Computed values

With r²SCAN, we obtain for indium β-alumina (InAl11O17) a highest lattice vibrational frequency of 1043 cm⁻¹, a DOS-weighted average phonon frequency ω_av of 477 cm⁻¹, a Debye characteristic temperature from the first moment of the phonon spectrum of 915 K, a width of the largest phonon bandgap of 124 cm⁻¹, a phonon zero-point energy E_ZP of 88.7 meV atom⁻¹ and a heat capacity per unit mass at constant volume and 298 K of 0.687 kJ/(kg K). Calculations on Sr(BrO3)2·H2O (C2/c) with r²SCAN yield a highest lattice vibrational frequency of 3659 cm⁻¹ and a highest longitudinal-optic mode frequency at the Brillouin zone centre of 3659 cm⁻¹. With r²SCAN, we obtain for YMg2Cu9 (P6_3/mmc) a highest lattice vibrational frequency of 300 cm⁻¹, a DOS-weighted average phonon frequency ω_av of 166 cm⁻¹, a Debye characteristic temperature from the first moment of the phonon spectrum of 318 K, a width of the largest phonon bandgap of 0 cm⁻¹, a phonon zero-point energy E_ZP of 30.9 meV atom⁻¹ and a heat capacity per unit mass at constant volume and 298 K of 0.398 kJ/(kg K). Experimentally, YMg2Cu9 (P63/mmc) has a Debye temperature of 320 K (calorimetric, linear fit of C/T against T^2 below 9 K). With r²SCAN, we obtain for Mg3V2Al18 (Fd-3m) a highest lattice vibrational frequency of 423 cm⁻¹, a DOS-weighted average phonon frequency ω_av of 241 cm⁻¹, a Debye characteristic temperature from the first moment of the phonon spectrum of 463 K, a width of the largest phonon bandgap of 14 cm⁻¹, a phonon zero-point energy E_ZP of 44.9 meV atom⁻¹ and a heat capacity per unit mass at constant volume and 298 K of 0.770 kJ/(kg K). With r2SCAN+rVV10, we obtain for tetragonal BiOBr (P4/nmm) a highest lattice vibrational frequency of 526 cm⁻¹, a highest longitudinal-optic mode frequency at the Brillouin zone centre of 526 cm⁻¹, a DOS-weighted average phonon frequency ω_av of 191 cm⁻¹, a Debye characteristic temperature from the first moment of the phonon spectrum of 367 K, a width of the largest phonon bandgap of 82 cm⁻¹ and a phonon zero-point energy E_ZP of 35.6 meV atom⁻¹. Experimentally, it has a Debye temperature of 168 K (single crystal, calorimetric, relaxation calorimetry). With r2SCAN+U, we obtain for ZnMnO(PO4) (C2/c) a highest lattice vibrational frequency of 1127 cm⁻¹, a highest longitudinal-optic mode frequency at the Brillouin zone centre of 1124 cm⁻¹, a DOS-weighted average phonon frequency ω_av of 443 cm⁻¹, a Debye characteristic temperature from the first moment of the phonon spectrum of 850 K, a width of the largest phonon bandgap of 150 cm⁻¹ and a phonon zero-point energy E_ZP of 82.4 meV atom⁻¹. With r²SCAN, we obtain for zirconium selenite (Zr(SeO3)2) (P2_1/c) a highest lattice vibrational frequency of 930 cm⁻¹, a DOS-weighted average phonon frequency ω_av of 361 cm⁻¹, a Debye characteristic temperature from the first moment of the phonon spectrum of 692 K, a width of the largest phonon bandgap of 149 cm⁻¹, a phonon zero-point energy E_ZP of 67.1 meV atom⁻¹ and a heat capacity per unit mass at constant volume and 298 K of 0.492 kJ/(kg K). With r²SCAN, we obtain for half-Heusler DyNiBi a highest lattice vibrational frequency of 179 cm⁻¹, a highest longitudinal-optic mode frequency at the Brillouin zone centre of 177 cm⁻¹, a DOS-weighted average phonon frequency ω_av of 122 cm⁻¹, a Debye characteristic temperature from the first moment of the phonon spectrum of 234 K, a width of the largest phonon bandgap of 0 cm⁻¹ and a phonon zero-point energy E_ZP of 22.7 meV atom⁻¹.